Calculated properties

Zr₄PdAu(110) (P4/mmm), d_slab = 4.7 Å
functional: HSE06
calculated band gap: 0.0 eV

Cs₂AgCl(001) (Cmcm), d_slab = 9.8 Å
functional: HSE06
calculated band gap: 0.4 eV

ScNb₂O₆(001) (P2₁/c), d_slab = 8.5 Å
functional: HSE06
calculated band gap: 0.0 eV

1T-titanium diselenide (P-3m1)
functional: LAK
calculated band gap: 0.0 eV
experiment: band gap = 0.08 eV (1T, normal state (1x1x1), 300 K, ARPES)

Ir2MnTe6 (C2/m)
functional: HSE06
calculated band gap: 0.0 eV

Zr₂TaSiC₄ (P3m1)
functional: HSE06
calculated band gap: 0.0 eV

EuGa₂Al₂ (I4/mmm)
functional: PBEsol
calculated band gap: 0.0 eV

LaAu₄AgGa₂(11-20) (R-3m), d_slab = 4.4 Å
functional: HSE06
calculated band gap: 0.0 eV

Be₂HgZn₃S₆(100) (C2), d_slab = 16.7 Å
functional: MS1
calculated band gap: 2.5 eV

YAlO3 (Imma)
functional: vdW-DF-cx
calculated band gap: 4.3 eV

ordered Hf₀.₅Zr₀.₅O₂ (Pmn2₁)
functional: r2SCANh
calculated band gap: 4.5 eV

Si₃C(11-20) (P-6m2), d_slab = 8.5 Å
functional: r²SCAN
calculated band gap: 0.2 eV

ordered Rb₂S₀.₅Se₀.₅(11-20) (R-3m), d_slab = 11.0 Å
functional: r²SCAN
calculated band gap: 2.0 eV

Mg₂CdSe₃ (Cc)
functional: r²SCAN
calculated band gap: 2.5 eV

Mn3Ni2 (P4/mmm), (110) surface, 7.8 Å film
functional: AM05
calculated band gap: 0.0 eV

Na₂Cd₂PSb (Cm)
functional: TASK
calculated band gap: 0.4 eV

Ba₈Mg (I4/mmm)
functional: PBEsol
calculated band gap: 0.0 eV

VRh₂Ga(110) (P4/mmm), d_slab = 5.9 Å
functional: PBEsol
calculated band gap: 0.0 eV

CoFCl (P2₁/m), sheet, 1L
functional: r2SCAN+rVV10
calculated band gap: 1.5 eV

In₂S₃ (indium(III) sulfide) (Fddd), (010) slab, d_slab = 5.4 Å
functional: HSE06
calculated band gap: 3.3 eV
experiment: bulk In2S3 (β, I41/amd): band gap = 2.1 eV (indirect)

Hf₂TaSn₂Se₁₀ (C2/m)
functional: mBEEF
calculated band gap: 0.0 eV

Ti₄SnC₂P(11-20) (P-6m2), d_slab = 7.9 Å
functional: BEEF-vdW
calculated band gap: 0.0 eV

Nb₄AlSiC₂(11-20) (P-6m2), d_slab = 6.3 Å
functional: HSE06
calculated band gap: 0.0 eV

Nb₆VPt(100) (I4/mmm), d_slab = 4.6 Å
functional: HSE06
calculated band gap: 0.0 eV

Au₈In(100) (C2/m), d_slab = 8.6 Å
functional: HSE12s
calculated band gap: 0.0 eV

ordered In₀.₇₅Ga₀.₂₅Te(11-20) (R-3m), d_slab = 8.6 Å
functional: HISS
calculated band gap: 0.0 eV

AgAu₂I₄ (C2)
functional: AM05
calculated band gap: 0.0 eV

Ta₅Sb₄(001) (I4/m), d_slab = 3.5 Å
functional: HISS
calculated band gap: 0.0 eV

Mg₄Ge₂SnSiN₈ (C2)
functional: HSE06
calculated band gap: 3.7 eV

NbMo2N3 (P6322)
functional: LDA
calculated band gap: 0.0 eV

Ca₄PdAg(101) (P4/mcc), d_slab = 9.5 Å
functional: HISS
calculated band gap: 0.0 eV

Ti₃Ru₃Ni₂Al₂(010) (Amm2), d_slab = 6.2 Å
functional: HSE06
calculated band gap: 0.0 eV